PdTeSe [No. 14]; GGA-PBE; shortest distance from Te to its first shell of neighbours 2.682 Å; longest distance from Te to its first shell of neighbours 2.830 Å
GeSiO4 [No. 187]; HSE06; theoretical smallest direct gap 6.210 eV
vacancy-ordered double perovskite Rb2PdI6, -1.5% uniaxial deformation along [111]; PET-OMat-S (machine-learned potential); volume 41.4 Å³ per atom [lab value: unstrained Rb2PdI6 (Fm-3m): volume = 38.87 Å³/atom (diffraction)]
GeCrTe3, isolated sheet, under an in-plane biaxial strain of +2.4%; LDA; electron affinity 4.92 eV
WCl6 [No. 229], (001)-plane biaxial strain: +1%, cell clamped out of plane; r2SCAN+rVV10; energy relative to the unstrained cell 0.041 meV/atom; mean in-plane stress, positive in tension 0.218 GPa
KLaZr2O6 [No. 25]; SCAN; energy of formation -3.58 eV per atom
CrTiHfN3 [P3m1]; GGA-PBE; net moment 0.33 μB per atom
As3Ga2AlN6 [Cm]; GGA-PBE (remark: doubtful); hole mass (harmonic mean over directions) 1.196 m_e
SrRh2 [Fd-3m]; GGA-PBEsol; density of states within about 0.2 eV of the Fermi level 1.137 states/eV per atom
Cs4BiNbCl12 [No. 166]; HSE06@PBE; theoretical band gap 1.88 eV
Rb2NiSi2O6 [No. 20]; PBE+U; net moment 0.18 μB per atom
Sn4S4Se3Te [P3m1], +2% uniaxial strain along [11-20]; LDA; density of states within about 0.4 eV of the Fermi level 0.172 states/eV per atom
WVC2 [No. 25], (100)-plane biaxial strain: -2.25%, cell clamped out of plane; revPBE; density of states within about 0.2 eV of the Fermi level 0.716 states/eV per atom; mean Fermi velocity 3.085 10⁵ m/s; energy relative to the unstrained cell 24.05 meV/atom; mean in-plane stress, positive in tension -18.07 GPa
Pt3IrSi4 [No. 6], +1.5% (001) biaxial strain; MACE-MPA-0 (machine-learned potential); volume 15.3 Å³ per atom
Fe2Co2Pt [No. 107]; rSCAN (remark: doubtful: it includes the strain energy of another functional's geometry); energy of formation -0.14 eV per atom
TiP2S6 [No. 43]; LAK (remark: doubtful: it includes the strain energy of another functional's geometry); energy of formation -0.76 eV per atom
BiInO3 [No. 62], +3% (001) biaxial strain; HSE06@PBE; theoretical smallest direct gap 3.459 eV
Sr2HfRuO6 [P4/mmm], at 5 GPa; SevenNet-0 (machine-learned potential); volume 13.0 Å³ per atom
Li2GaAlO4 [No. 164]; MACE-MPA-0 (machine-learned potential); lowest optical phonon at the zone centre (negative if imaginary) -207.4 cm⁻¹
fluorite-type CoSi2, -3% uniaxial deformation along [111]; PET-MAD-S 1.6 (machine-learned potential); energy relative to the unstrained cell 8.579 meV/atom; uniaxial stress, positive in tension -7.580 GPa
Sr2SnTiO6 [No. 123]; SevenNet-0 (machine-learned potential); energy of formation -2.70 eV per atom
Cs3Bi [No. 225]; SCAN; volume 50.7 Å³ per atom
Ni2InSb [No. 4], at 8 GPa; GGA-PBE; longest distance from In to its first shell of neighbours 3.180 Å; change in volume -6.864 %
ZnSn3O4 [P4mm], at 3 GPa; revTPSS; theoretical band gap 0.00 eV